Calculated properties

compound; symmetry; system; method; calculated bandgap [eV]; expt.
chalcopyrite CuInS2(110) surface; -; 3.9-Å-thick slab; PBEsol; 1.40; bulk CuInS2 (chalcopyrite, I-42d): band gap 1.53 eV (single crystal, 300 K, spectroscopic ellipsometry)
antifluorite Mg2Sn(111) surface; #225; 15.6-Å-thick slab; PBEsol+D3(BJ); 0.19; bulk Mg2Sn (antifluorite, Fm-3m): band gap 0.21 eV (298 K)
AgAu; P4/mmm; (101) surface, 9.4 Å film; r2SCAN; 0.00; -
RbAsF6; R-3; -; LAK; 5.85; -